{"compound": "CLi2O3", "space_group": "P4_2mc, #105", "method": "HSE06", "calculated band-gap energy [eV]": 6.86, "experiment": "CLi2O3 (C2/c): optical gap = 7.5 eV (roughly, between 7.1 and 7.6 eV by the onset's assumed shape, at 295 K, by reflection electron energy loss spectroscopy)"}
{"compound": "BF4Na", "space_group": "P6_222, #180", "method": "HSE06", "calculated band-gap energy [eV]": 10.11}
{"compound": "Pd3Sn4Zr4", "space_group": "P-43m, #215", "method": "HSE06", "calculated band-gap energy [eV]": 0.00}
{"compound": "Cd2Cs5Tl10", "space_group": "C2/m, #12", "method": "r2SCAN", "calculated band-gap energy [eV]": 0.00}
{"compound": "LiPd5Zn4", "space_group": "P4/mmm, #123", "method": "r2SCAN", "calculated band-gap energy [eV]": 0.00}
{"compound": "Cl2KTl", "space_group": "R-3m, #166", "method": "HSE06", "calculated band-gap energy [eV]": 4.67}
{"compound": "Cs2F6V", "space_group": "I4/mmm, #139", "method": "r2SCAN", "calculated band-gap energy [eV]": 0.85}
{"compound": "IrPSe", "space_group": "P2_13, #198", "method": "HSE06+D3", "calculated band-gap energy [eV]": 2.15}
{"compound": "Mn3Ru", "space_group": "P4/mmm, #123", "method": "r2SCAN", "calculated band-gap energy [eV]": 0.00}
{"compound": "Cd2LaPd", "space_group": "Cmcm, #63", "method": "PBE", "calculated band-gap energy [eV]": 0.00}
{"compound": "MnF2", "space_group": "Pbcn", "method": "r2SCAN", "calculated band-gap energy [eV]": 3.03, "experiment": "MnF2 (rutile, P42/mnm): band gap = 9.0 eV"}
{"compound": "K2LiYF6", "space_group": "Fm-3m", "method": "HSE06", "calculated band-gap energy [eV]": 9.10}